DFT results

PbSb2O6-type MnSb2O6 | HSE06 hybrid DFT | volume: 12.2 Å³ per atom; vs experiment: volume 12.16 Å³/atom (298 K, diffraction)
MnFe7 (Fm-3m, No. 225) | TPSS | density of states within about 0.2 eV of the Fermi level: 1.068 states/eV per atom | spin polarisation near the Fermi level: -65.11 % | largest spin moment on one atom: 3.191 μB